Computed values

[DFT (PBEsol)] Co₆Ge₃MnV₂ (No. 71): theoretical VBM–CBM gap = 0.00 eV
[DFT (r2SCAN)] HfTi2MoN4 (P-3m1): theoretical VBM–CBM gap = 0.00 eV
[r2SCAN+SOC] LaCu3Ga4 (P4/mmm), neutral Ga vacancy, 32-atom cell: mean density of states in a window of roughly ±0.4 eV centred on E_F = 0.426 states/eV per atom
[rVV10] In3Se2S (C2/m), neutral S-on-Se antisite (site 2 of 2), 36-atom cell, from the pure elements: formation energy E_f = -0.28 eV
[r2SCAN+rVV10] FeGaIrTi (No. 216), Pt-for-Ir substitution, 1-in-8 replacement (remark: doubtful: it includes the strain energy of another functional's geometry): substitutional energy = 0.37 eV
[DFT (r2SCAN)] ZnZr (No. 221), Ga-for-Zn substitution, 1-in-16 replacement: substitutional energy = -0.52 eV
[vdW-DF-C09] SSe (No. 19), N-for-S substitution (site 2 of 2), 1-in-16 replacement: total spin magnetic moment of the cell = 1 μ_B, largest local spin magnetic moment μ_spin = 0.340 μ_B
[WC] FeGaRhZr (No. 216), neutral Zr on the Ga site, 32-atom host supercell: mean density of states in a window of roughly ±0.4 eV centred on E_F = 0.472 states/eV per atom
[DFT (r2SCAN)] Zr5Sb3As (P63/mcm): lattice parameter a = 8.638 Å, length of lattice vector c = 5.937 Å
[r2SCAN+SOC] AlAuPd₄ (No. 12), neutral Au vacancy defect, 36-atom host supercell: mean density of states in a window of roughly ±0.4 eV centred on E_F = 0.544 states/eV per atom
[DFT (PBEsol)] Al₃CuFe₂ (No. 123), (110) surface, 6.1 Å thick: mean density of states in a window of roughly ±0.2 eV centred on E_F = 0.883 states/eV per atom, spin polarisation in the vicinity of the Fermi level = -48.59 %, largest local spin magnetic moment μ_spin = 1.663 μ_B
[optB88-vdW] Al₂LaPdPt (No. 129), (100) surface, 8.7 Å thick: work function Φ = 3.96 eV
[DFT (PBEsol)] CGaNTi₃ (No. 164), Ge-for-Ga substitution, 1-in-8 replacement: mean density of states in a window of roughly ±0.4 eV centred on E_F = 0.395 states/eV per atom
[WC] C₃Mo₅W (No. 8): mean density of states in a window of roughly ±0.4 eV centred on E_F = 0.527 states/eV per atom
[DFT (PBEsol)] Hg₁₀SSeTe₈ (No. 1), neutral Hg vacancy defect (site 2 of 10), supercell size: 40 atoms, reference: pure elements (remark: doubtful): formation energy E_f = 1.49 eV
[hybrid DFT (HSE06)] Zr3Pt4Sb4 (I-42m), neutral Zr vacancy (site 2 of 2), 33-atom cell: theoretical largest energy gap near the Fermi level = 0.815 eV, theoretical E_gap (HOMO-LUMO) = 0.000 eV
[DFT (PBEsol)] CoGa₄RuSc₃ (No. 174): average volume per atom = 16.0 Å³/atom
[DFT-LDA] CuCNS (P63mc), I substituting for S, 1 in 8: theoretical largest energy gap near the Fermi level = 1.683 eV, theoretical E_gap (HOMO-LUMO) = 0.268 eV; vs expt.: undoped CuCNS (P63mc): band gap 3.6 eV
[r2SCAN+D3(BJ)] Sb₃ScSe₄Te₂ (No. 1): lattice parameter a = 4.049 Å, unit cell dimension b = 7.098 Å, length of lattice vector c = 10.10 Å
[DFT (PBEsol)] BrCl₃I₂Rb₂Te (No. 8): isotropic aggregate V_P = 2.051 km s⁻¹, transverse sound velocity v_t of the polycrystalline aggregate = 1.097 km s⁻¹, θ_D^el = 111.3 K
[DFT (PBEsol)] RbTmO2 (R-3m), (11-20) surface, 3.4 Å film: work function Φ = 2.94 eV
[hybrid DFT (HSE06)] Ni₃PtSc₄ (No. 166) (remark: doubtful: it includes the strain energy of another functional's geometry): formation energy = -0.74 eV per atom
[DFT (r2SCAN)] ScInS2 (R-3m): formation energy = -1.51 eV per atom
[hybrid DFT (HSE06)] CuSn₄ (No. 125) (remark: doubtful: it includes the strain energy of another functional's geometry): formation energy = 0.09 eV per atom